Compound  Space group  Case  lab value  Method  Result
Pb₅ZnS₅Te  Cm, monoclinic  -  -  DFT (r2SCAN)  computed minimum vertical band gap 1.294 eV
Sr2Ca4TeSe5  C2  +1.12% shear strain between [100] and [010]  -  DFT (PBEsol)  computed minimum vertical band gap 2.345 eV
HgBe₃S₃Se  R3m, rhombohedral  [11-20] axis strained by +2%, remaining dimensions unchanged  -  DFT (PBEsol)  computed minimum vertical band gap 1.298 eV
Ag₂MgGeSe₂Te₂  C2, monoclinic  keeping the Ag₂CdGeSe₂Te₂ lattice  -  r2SCAN+SOC  computed minimum vertical band gap 0.361 eV
MgZn₄Se₃Te₂  Cm, monoclinic  +2% biaxial strain parallel to (001), zero out-of-plane strain  -  HSE12s  computed minimum vertical band gap 2.188 eV
chlorine  P2₁/c, monoclinic  under an applied pressure of 4.5 GPa  -  BEEF-vdW  computed minimum vertical band gap 2.441 eV
Ge4SF6  R3  -  -  r2SCAN+rVV10  computed minimum vertical band gap 3.556 eV
Pb₃SeTe₂  P-3m1, trigonal  -  -  WC  computed minimum vertical band gap 0.612 eV
SiO2  P21/c  +1.5% biaxial strain in the (100) plane  unstrained SiO2 (P42/mnm): optical gap = 8.75 eV (single crystal, 290 K, optical absorption threshold)  DD-r2SCANH  computed minimum vertical band gap 10.51 eV
Al₄P₃As  I-42m, tetragonal  -  -  DD-r2SCANH  computed minimum vertical band gap 2.416 eV
AlB₂N₃  I-4m2, tetragonal  under biaxial strain of -0.5% in the (001) plane  -  DFT (LDA)  computed minimum vertical band gap 3.607 eV
Cs₂HgIBr₃  Immm, orthorhombic  -  -  DFT (r2SCAN)  computed minimum vertical band gap 1.962 eV
CaV2PdO8  P-3  -  -  DFT (r2SCAN)  computed minimum vertical band gap 2.255 eV
CaHfN2  I-42d  -  -  hybrid DFT (HSE06)  computed minimum vertical band gap 3.741 eV; harmonic average of the effective mass of holes over crystal directions 1.258 m₀
IGZO  R3m, rhombohedral  under an applied pressure of 2.5 GPa  InGaZnO4 (R-3m) at ambient pressure: band gap = 3.5 eV (single crystal)  hybrid DFT (HSE06)  computed minimum vertical band gap 3.079 eV
Na₂HfI₆  R-3, rhombohedral  -  -  r2SCAN+D3(BJ)  computed minimum vertical band gap 2.546 eV